First-principles data

Task: estimate the PBEsol result for CuSn2Sb3 in Cc (pressure: 4 GPa).
Answer: average volume per atom 29 Å³ per atom

Task: estimate the PBEsol result for CuHg2GaSe3S in Cm (ordered, space group Cm, 50% unlike pairs).
Answer: average volume per atom 24 Å³ per atom

Q: What does r2SCAN give for YPd2 in Fd-3m (remark: doubtful: two programs disagree under PBEsol)?
A: The average volume per atom is 19 Å³ per atom.

Task: estimate the MACE-MPA-0 (machine-learned potential) result for GeMn2F6 in P-31m.
Answer: average volume per atom 15 Å³ per atom

Q: What does HSE06 give for RhPdP in P4/nmm?
A: The average volume per atom is 14 Å³ per atom.

Q: What does MACE-MPA-0 (machine-learned potential) give for Pb5HgSe3Te3 in P3m1?
A: The average volume per atom is 32 Å³ per atom.

Task: estimate the rev-vdW-DF2 result for ZrPt3Se5Te3 in P3m1.
Answer: average volume per atom 23 Å³ per atom

Task: estimate the r2SCAN result for La2Hf2O5Se2 in I4/mmm.
Answer: average volume per atom 18 Å³ per atom

Task: estimate the PET-MAD-S 1.6 (machine-learned potential) result for Ag3SbTe4 in C2/m.
Answer: average volume per atom 27 Å³ per atom

Q: What does PBEsol give for MoTlOF2 in P4/mmm (remark: doubtful)?
A: The average volume per atom is 14 Å³ per atom.

Q: What does r2SCAN+D3(BJ) give for ordered AlP0.5As0.5 in P4/mmm?
A: The average volume per atom is 17 Å³ per atom.

Task: estimate the GFN1-xTB (tight binding) result for Ru7Co in Fm-3m (under biaxial strain of -0.8% in the (001) plane).
Answer: average volume per atom 13 Å³ per atom

Task: estimate the vdW-DF result for NbPt2 in Fd-3m.
Answer: average volume per atom 17 Å³ per atom
In experiments on NbPt2 (Immm), the volume is 15.60 Å³/atom (diffraction).

Task: estimate the PBEsol result for WTiMo2O8 in Cm.
Answer: average volume per atom 12 Å³ per atom

Q: What does PET-OMat-S (machine-learned potential) give for Pt2NiSi in Fmmm?
A: The average volume per atom is 14 Å³ per atom.

Q: What does PBEsol give for La2IrIn8 in P4/mmm (-1% [110] uniaxial strain)?
A: The average volume per atom is 24 Å³ per atom.
Experiment gives unstrained La2IrIn8 (P4/mmm) a volume of 24.79 Å³/atom (293 K, diffraction).